First-principles data

Compound & Symmetry & System & measured & Theory & Result \\
\hline
SnCu & R-3m & - & - & TPSS & DOS within ~0.2 eV of EF 0.347 states/eV per atom; Fermi-surface average of vF 12.70 10⁵ m/s; E − E(P63/mmc) 151.8 meV atom⁻¹ \\
MgZr2Rh & P4mm & - & - & LAK & DOS within ~0.2 eV of EF 0.439 states/eV per atom; Fermi-surface average of vF 4.290 10⁵ m/s \\
Zr2CuAs4 & P-4m2 & +1.5% biaxial strain in the (001) plane, other dimensions held & - & HISS & DOS within ~0.2 eV of EF 0.145 states/eV per atom; strain energy per atom 7.619 meV atom⁻¹; avg. in-plane stress (+ = tension) 4.298 GPa \\
BaSr3SiGe3 & Pmm2 & - & - & HISS & DOS within ~0.2 eV of EF 0.228 states/eV per atom \\
VCuAl2 & P4/mmm & - & - & LDA (VWN) & DOS within ~0.2 eV of EF 0.412 states/eV per atom; Fermi-surface average of vF 3.732 10⁵ m/s \\
BaAu3Si & R3m & - & - & r²SCAN+D4 & DOS within ~0.2 eV of EF 0.296 states/eV per atom \\
ScZrPd6 & P4/mmm & - & - & optB86b-vdW & DOS within ~0.2 eV of EF 0.331 states/eV per atom \\
ScIr2Al3 & P6/mmm & - & - & BLYP & DOS within ~0.2 eV of EF 0.610 states/eV per atom \\
HfTiGe4 & Amm2 & - & - & LDA (VWN) & DOS within ~0.2 eV of EF 0.338 states/eV per atom \\
L21 Co2FeSi & - & +1.5% biaxial strain in the (001) plane & unstrained Co2FeSi (L2_1 full Heusler, Fm-3m): ordered moment 2.6 μB (for Fe, 300 K, XMCD at L2) & hybrid DFT (HSE06) & DOS within ~0.2 eV of EF 0.117 states/eV per atom; electron spin polarization in an energy window around EF 100 %; maximum local spin moment 3.318 μ_B; strain energy per atom 5.661 meV atom⁻¹; avg. in-plane stress (+ = tension) 5.151 GPa \\
CaZnPN & P4/nmm & - & - & DFT (r2SCAN) & DOS within ~0.2 eV of EF 0.136 states/eV per atom \\
BaPdP & P-6m2 & - & - & r²SCAN-L & DOS within ~0.2 eV of EF 0.567 states/eV per atom; Fermi-surface average of vF 4.702 10⁵ m/s \\
SrMgAg2 & R-3m & - & - & r²SCAN+SOC & DOS within ~0.2 eV of EF 0.455 states/eV per atom; Fermi-surface average of vF 7.693 10⁵ m/s \\
Sr2CoAuN & P4/mmm & - & - & r²SCAN-L & DOS within ~0.2 eV of EF 0.457 states/eV per atom \\
L12 Mn3Ge & - & +2.4% uniaxial strain along [001], other dimensions held & unstrained Mn3Ge (Pm-3m): ordered moment 0.87 μB (powder, for Mn, saturation magnetisation per Mn) & DFT (LDA) & DOS within ~0.2 eV of EF 1.334 states/eV per atom; Fermi-surface average of vF 1.398 10⁵ m/s; electron spin polarization in an energy window around EF -44.72 %; maximum local spin moment 2.355 μ_B \\
hexagonal FeGe & - & - & ordered moment 1.7 μB (hexagonal, for Fe, neutron diffraction) & r²SCAN+rVV10 & DOS within ~0.2 eV of EF 0.517 states/eV per atom; electron spin polarization in an energy window around EF -0.08 %; maximum local spin moment 2.397 μ_B \\